DFT results

Task: estimate the HSE06 result for Ag2MgCs2P2 (C2/m).
Answer: computed least direct gap 2.45 eV, density 3.53 g/cm³ and energy above competing phases 87 meV/atom

Q: What does r2SCAN give for Al6Fe (Cmcm)?
A: The volume is 14.7 Å³ per atom.

Q: What does r2SCAN give for Mn3Na2Cl8 (C2/m)?
A: The largest atomic moment is 4.44 μB, the magnetisation is 0.00 T and the lead of parallel spins over the best other order is -35 meV per magnetic atom.

Q: What does G0W0@r2SCAN give for rhombohedral CsGeBr3 (R3m) (start: r²SCAN)?
A: The least direct gap by G0W0 from r2SCAN is 2.20 eV and the excess of the least direct gap over the band gap by G0W0 from r2SCAN is 0.00 eV.

Task: estimate the r2SCAN+U+rVV10 fit to orders, Monte Carlo result for CrVO3(OH) (Pm).
Answer: Curie temperature by the fit to orders 158 K

Q: What does r2SCAN+rVV10 give for MgVI4 (R-3m)?
A: The volume is 33.3 Å³ per atom.

Q: What does r2SCAN give for CaLiN (Pnma)?
A: The formation energy is -0.78 eV per atom.
Experimentally, it has a formation enthalpy of -217 kJ/mol (powder, high-temperature oxide melt drop solution calorimetry).

Q: What does r2SCAN give for NiGd2 (I4/mcm)?
A: The net magnetic moment is 5.24 μB per atom.

Q: What does r2SCAN give for AlCoMnTa (F-43m)?
A: The density is 10.42 g/cm³ and the cohesive energy is 5.19 eV/atom.

Q: What does r2SCAN give for CsNO2 (P3_121)?
A: The density is 3.70 g/cm³ and the energy above competing phases is -1 meV/atom.
In experiments on CsNO2 (cubic, Pm-3m), the density is 3.5 g/cm³.

Q: What does r2SCAN give for OsAlGe (P4mm)?
A: The volume is 16.3 Å³ per atom.

Task: estimate the r2SCAN result for BaNaN (P4/nmm).
Answer: volume 19.1 Å³ per atom

Task: estimate the r2SCAN+rVV10 result for Tl2Cl3 (R-3).
Answer: formation energy -1.11 eV per atom

Q: What does r2SCAN+rVV10 give for MnHfN2 (I41/amd)?
A: The density is 9.72 g/cm³, the cohesive energy is 6.33 eV/atom and the states at Fermi level is 0.17 per eV per atom.

Q: What does r2SCAN give for RuCsO2 (I-42d)?
A: The density is 5.93 g/cm³, the energy above competing phases is 317 meV/atom, the cohesive energy is 4.16 eV/atom and the states at Fermi level is 0.27 per eV per atom.

Task: estimate the r2SCAN+rVV10 result for Be4Ti2B2C3 (R-3m).
Answer: computed band gap 0.00 eV